Computed values

rVV10 predicts that a Mn atom occupying a Si lattice site in Nb3Si2 (space group No. 127) (1 out of 12) has a density of states within about 0.4 eV of the Fermi level of 0.582 states/eV per atom, a spin polarisation near the Fermi level of -6.07 %, a net spin moment of the cell of 1.589 μB and a largest spin moment on one atom of 1.681 μB.

GFN1-xTB (tight binding) predicts that Ga substituting for Si (site 3 of 5) in Ge2Si5C5 (space group P3m1) (1 in 20) has a density of states within about 0.4 eV of the Fermi level of 0.105 states/eV per atom.

HISS gives the (10-10) surface of Ca2Cu3Ga (space group P63/mmc) (4.6 Å film) a density of states within about 0.2 eV of the Fermi level of 0.503 states/eV per atom.

HSE06 predicts that ferroelectric lithium tantalate (space group No. 161) has a computed widest gap near the Fermi level of 5.411 eV and a computed gap between filled and empty levels of 5.411 eV. As measured, it has a band gap of 4.8 eV.

r²SCAN gives K2MgGeS4 (space group No. 121) a computed band gap of 3.36 eV.

HSE06 gives Pd substituting for Nb in A15 Nb3Si (space group Pm-3n) (1 in 24) a density of states within about 0.4 eV of the Fermi level of 0.678 states/eV per atom.

PBEsol predicts that Pb substituting for Sn in Au4In2SnSb (space group I4/mmm) (1 in 4) has a substitution energy of 0.37 eV.

PET-OMat-S (machine-learned potential) predicts that Fe5CoPdPt3 (space group No. 25) has a transverse speed of sound in a polycrystal of 2.170 km/s and an elastic Debye temperature of 304.1 K.

r²SCAN gives a neutral Cu antisite on the Ag site in MgAgCu2 (space group No. 119) (32-atom supercell, elemental reference states) a formation energy of 0.02 eV.

SevenNet-l3i5+D3(BJ) (machine-learned potential) predicts that the BaSrPt(110) surface (space group No. 216) (10.5 Å thick) has a surface energy of 0.42 J/m².

HSE06 gives a neutral F-site vacancy in rorisite (CaFCl) (calculated in a cell of 48 atoms) a mean outward shift of the defect site's first shell of neighbours of 0.022 Å and a largest shift of a host atom of 0.032 Å.

r²SCAN+D3(BJ)-ATM gives a neutral Al-site vacancy (site 1 of 3) in Ti3CuAl2 (space group No. 10) (calculated in a cell of 24 atoms) a density of states within about 0.4 eV of the Fermi level of 0.993 states/eV per atom.

PBEsol gives the Cs2LuAgF6(110) surface (space group No. 225) (9.7 Å thick) an electron affinity of 3.38 eV.

PBEsol gives the Ir8Al(001) surface (space group No. 139) (5.8 Å thick) a computed band gap of 0.00 eV.

r²SCAN predicts that Ni9Sn2Sb (space group No. 123) has a lattice constant a of 3.688 Å and a lattice constant c of 11.06 Å.

GAM gives a Ni atom occupying a Ti lattice site in Ruddlesden–Popper Sr3Ti2O7 (space group No. 139) (1 out of 4) a substitution energy of 7.90 eV.

PBEsol predicts that tetragonal SrCuO2 has a computed band gap of 0.00 eV. Experiment gives SrCuO2 (Cmcm) an optical gap of 1.42 eV (roughly, for light polarised along the Cu–O chains, at 300 K, by optical absorption and photoreflectance, on a single crystal).

HSE06 predicts that Y6AsSe5 (space group C2/m) has a density of states within about 0.4 eV of the Fermi level of 0.373 states/eV per atom.

mBEEF predicts that a thin film exposing the (10-10) face of Ca3PtAl3Sn2 (thickness ≈ 12 Å, indices referred to the ordered cell, Li substituted for the outermost Ca) has a computed band gap of 0.00 eV.

PBEsol gives a Ru atom occupying a Pb lattice site in rock-salt lead(II) selenide (1 out of 16) a substitution energy of 2.93 eV.

r²SCAN+D3(BJ)-ATM+SOC gives Hf2TaMoSi2 (space group Pmc21) (remark: doubtful: it includes the strain energy of another functional's geometry) a formation energy of -0.81 eV per atom.

PBEsol gives the ordered Si0.5Ge0.5(010) surface (space group No. 58) (11.8 Å thick hydrogen-passivated film) a computed band gap of 0.90 eV. In experiments on Si0.5Ge0.5 (alloy, amorphous), the optical gap is 1.45 eV (film, hydrogenated a-Si,Ge:H, about 50 at.% Ge, glow discharge, Tauc plot).

PBEsol predicts that the CoCr2Te4(001) surface (space group No. 12) (11.6 Å thick) has a net magnetic moment of 1.01 μB per atom.

HSE06 gives the YPdAs(11-20) surface (space group No. 186) (8.6 Å thick) a computed smallest direct gap of 0.802 eV.